Within r2SCAN-L, cubic PdCu4Sb [F-43m] is found to have a DOS within ~0.2 eV of EF of 0.411 states/eV per atom.
Within rMS-RPBEl, monoclinic NiPdZn10 [C2/m] is found to have a DOS within ~0.4 eV of EF of 0.258 states/eV per atom.
Within r2SCAN+SOC, hexagonal Ti2AgCuGa2 [P-6m2] (at 12 GPa) is found to have a V/N of 14.2 Å³/atom.
orthorhombic Ta2Mo [Cmcm] was studied in DFT-r2SCAN, where its softest optical mode frequency at q = 0 (negative if unstable) equals 115.8 cm^-1.
hexagonal zinc sulfide (+2% biaxial strain in the (10-10) plane, other dimensions held) was studied in DFT-HSE06, where its calculated band gap Eg equals 3.19 eV. Experiment gives unstrained ZnS (2H, P63mc) a band gap of 3.91 eV (2 K, gap at Gamma).
Within DFT-PBEsol, hexagonal Zr5C2N3 [P-6m2] (on the lattice of Nb5C2N3) is found to have a DOS within ~0.2 eV of EF of 0.462 states/eV per atom.
tetragonal AgBiOSe [P4/nmm] was studied in r2SCANh, where its calculated band gap Eg equals 1.23 eV. In experiments on it, the band gap is 0.95 eV (powder, diffuse reflectance).
Within DFT (LDA), trigonal CaSn2 [P-3m1] (+3% uniaxial strain along [11-20]) is found to have a V/N of 28.5 Å³/atom.
CuAl [Pnma] (on the lattice of AuAl) was studied in DFT-PBEsol (remark: without LO-TO splitting), where its top zone-centre optical mode equals 250 cm^-1.
Within rev-vdW-DF2, triclinic Lu3AuO6 [P-1] (remark: doubtful) is found to have a directionally averaged hole effective mass (harmonic mean) of 1.689 m0.
Within DFT-r2SCAN, orthorhombic barium metaniobate [Pbam] is found to have a V/N of 13.9 Å³/atom. Experiment gives BaNb2O6 (P21/c) a volume of 13.86 Å³/atom (diffraction).
rhombohedral rubidium dibromoiodide [R-3m] (on the lattice of KIBr2) was studied in DFT-r2SCAN, where its static dielectric constant equals 4.9.